| Compound | Symmetry | Case | measured | Theory | Computed band-gap energy [eV] |
|---|---|---|---|---|---|
| C26H16 | No. 2 | under 0.5 GPa | C26H16 (P-1) at ambient pressure: optical gap = 1.4 eV (lowest singlet exciton) | SCC-DFTB+LJ (tight binding) | 0.57 |
| MnFe5Ni2 | No. 131 | - | - | PBEsol | 0.00 |